1T-tantalum disulfide (P-3m1, no. 164), 2D sheet, N = 4 layers
functional: PBEsol
work function: 5.2 eV
observed: TaS2 (P-3m1): work function = 5.2 eV

PdTe, (11-20) film, about 10 Å thick
functional: PBE
work function: 4.7 eV